First-principles data

Formula & Symmetry & System & observed & Theory & Remark & Result \\
\hline
TiSn3S6Se2 & C2 & - & - & DFT (r2SCAN) & - & E$_f$ -0.67 eV atom⁻¹ \\
Au5Sn & R32 & -3% biaxial strain in the (0001) plane & unstrained Au5Sn (ζ', hcp, R32): density = 17.08 g/cm³; unstrained Au5Sn (R32): a = 5.092, c = 14.333 Å (diffraction) & DFT (r2SCAN) & - & a-axis length 4.976 Å; cell parameter along the c axis 15.12 Å; theoretical density 16.95 g/cc; average nearest-neighbor distance 2.865 Å; shortest center-to-vertex distance in the Au coordination polyhedron 2.856 Å; first-shell Au bond distance (max.) 3.048 Å \\
FeCo$_3$B$_4$ & Pmm2 & - & - & DFT-PBEsol & - & theoretical density 7.529 g/cc; average nearest-neighbor distance 1.953 Å; a-axis length 2.802 Å; length of lattice vector b 3.020 Å; cell parameter along the c axis 7.191 Å; average distance from the Co site to its 7 nearest neighbors 2.094 Å \\
Fe$_3$Co$_4$Sn$_2$ & P$\bar{3}$m1 & - & - & hybrid DFT (HSE06) & - & calculated band-gap energy 0.00 eV \\
tetragonal perovskite SrSnO$_3$ & - & - & SrSnO3 (Pnma): volume = 13.07 Å³/atom (diffraction) & DFT (r2SCAN) & - & volume 13.3 Å^3/atom \\
Fe$_6$CdSi & R$\bar{3}$m & - & - & DFT (LDA) & doubtful: it includes the strain energy of another functional's geometry & E$_f$ 0.09 eV atom⁻¹ \\
CrFe$_2$Al & P4/mmm & - & - & hybrid DFT (HSE06) & - & average DOS within approximately ±0.2 eV of the Fermi level 0.428 states/eV per atom; mean carrier speed at the Fermi energy 3.391 10⁵ m/s \\
BaCu$_2$O$_2$ & I4$_1$/amd & - & volume = 16.48 Å³/atom (diffraction) & hybrid DFT (HSE06) & - & volume 16.7 Å^3/atom \\